Simulation summary

With HLE16, we obtain for the neutral Zn_Sn defect in MgSnZn2O4 [Cm] (32-atom simulation cell) a computed largest energy gap near the Fermi level of 2.210 eV and a computed occupied-unoccupied gap of 2.210 eV.
Calculations on Hg2ZnS3 [C2] with r2SCAN+D3(BJ) yield a computed largest energy gap near the Fermi level of 1.895 eV and a computed occupied-unoccupied gap of 1.895 eV.
With PBEsol+D3(BJ), we obtain for Cs2GeAs2 [Ibam] a computed largest energy gap near the Fermi level of 0.793 eV and a computed occupied-unoccupied gap of 0.793 eV.
With DD-r2SCANH, we obtain for Si substituting for O in 2H-BaNiO3 [P63/mmc] (1 in 18) (remark: doubtful) a computed largest energy gap near the Fermi level of 1.893 eV.
With PBE0, we obtain for the Ga_Ge defect (5-fold site) in post-titanite CaGe2O5 (substituted fraction x = 1/8) (remark: doubtful) a computed largest energy gap near the Fermi level of 2.758 eV.
Calculations on the Sn_Si defect (site 4 of 4) in Sr5Ca3Si4 [Pm] (substituted fraction x = 1/8) with r2SCAN+D3(BJ) yield a computed largest energy gap near the Fermi level of 0.629 eV and a computed occupied-unoccupied gap of 0.629 eV.
Calculations on the Se_S defect in CdI2-type SiS2 (3.12% Se-doped) with HSE06+D3 yield a computed largest energy gap near the Fermi level of 2.139 eV and a computed occupied-unoccupied gap of 2.139 eV.
With DD-r2SCANH, we obtain for the neutral v_O defect (site 2 of 2) in LiFeTi2O6 [R3] (40-atom simulation cell) (remark: not the ground state; doubtful) a computed largest energy gap near the Fermi level of 0.937 eV.
With EV93, we obtain for the neutral v_Se defect in Ba2Ag2SeTeF2 [P4mm] (32-atom simulation cell) a computed largest energy gap near the Fermi level of 1.495 eV and a computed occupied-unoccupied gap of 1.495 eV.
With r2SCAN+rVV10, we obtain for Ba2LaRuO6 [R-3] (remark: not the ground state) a computed largest energy gap near the Fermi level of 0.985 eV and a computed occupied-unoccupied gap of 0.985 eV.
With DFT-r2SCAN, we obtain for GaAl5P6 [P-4m2] a computed largest energy gap near the Fermi level of 1.903 eV and a computed occupied-unoccupied gap of 1.903 eV.
Calculations on the Mo_Zn defect in kesterite Cu2ZnGeS4 [I-4] (substituted fraction x = 1/4) with DFT-HSE06 (remark: doubtful) yield a computed largest energy gap near the Fermi level of 0.699 eV. In experiments on undoped Cu2ZnGeS4 (kesterite, I-4), the band gap is 1.85 eV (direct).
With DFT-HSE06, we obtain for the neutral Li_i defect in Ba2MgP2 [Ibam] (30-atom simulation cell) a computed largest energy gap near the Fermi level of 1.478 eV and a computed occupied-unoccupied gap of 0.000 eV.
Calculations on the neutral H_i defect in WMo3Se7Te [Pm] (24-atom simulation cell) with DFT-PBEsol yield a computed largest energy gap near the Fermi level of 0.532 eV and a computed occupied-unoccupied gap of 0.000 eV.
With DFT-HSE06, we obtain for the Zn_Ga defect in CuHg2GaSe4 [I-4] (substituted fraction x = 1/5) a computed largest energy gap near the Fermi level of 0.487 eV and a computed occupied-unoccupied gap of 0.000 eV.
Calculations on a sheet of Ge4SSe3 with DFT-PBEsol yield a computed largest energy gap near the Fermi level of 0.923 eV and a computed occupied-unoccupied gap of 0.923 eV.
With DFT-HSE06, we obtain for FeAl2 [Fddd] (remark: doubtful: the cells may be in different spin or electronic states, so their differences needn't come from the stated change) a computed largest energy gap near the Fermi level of 0.785 eV.
Calculations on Ge4Se3Te [Pm] with evGW0@r2SCAN yield a computed largest energy gap near the Fermi level of 1.022 eV and a computed occupied-unoccupied gap of 1.022 eV.
With HSE06+D3(BJ), we obtain for the I_Se defect (3-fold site) in rhombohedral Bi2Se3 (substituted fraction x = 1/21) a computed largest energy gap near the Fermi level of 0.872 eV and a computed occupied-unoccupied gap of 0.000 eV. In experiments on undoped Bi2Se3 (trigonal layered, R-3m), the band gap is 0.2 eV (optical measurement).
With DD-r2SCANH, we obtain for La2Si2O7 [P1] a computed largest energy gap near the Fermi level of 7.650 eV and a computed occupied-unoccupied gap of 7.650 eV.
Calculations on TeO2 [P212121] with DFT-HSE06 yield a computed largest energy gap near the Fermi level of 4.238 eV and a computed occupied-unoccupied gap of 4.238 eV. As measured, TeO2 (amorphous) has an optical gap of 3.37 eV.
Calculations on the Cd_Al defect (site 1 of 2) in Ga3Al2BAs6 [P1] (substituted fraction x = 1/4) with DFT-HSE06 yield a computed largest energy gap near the Fermi level of 0.663 eV and a computed occupied-unoccupied gap of 0.000 eV.
With DFT-HSE06, we obtain for the W_Mg defect in wurtzite-derived MgGeN2 (substituted fraction x = 1/8) a computed largest energy gap near the Fermi level of 2.622 eV, a computed occupied-unoccupied gap of 0.557 eV and a cell spin magnetic moment of 2 μB. When MgGeN2 (Pna21) is measured, the band gap is 4.28 eV (film, optical transmittance).
With DD-PBE0, we obtain for the neutral v_Zr defect (next to 6 S) in Hf3Zr2S6Se4 [P3m1] (45-atom simulation cell) a computed largest energy gap near the Fermi level of 0.803 eV and a computed occupied-unoccupied gap of 0.803 eV.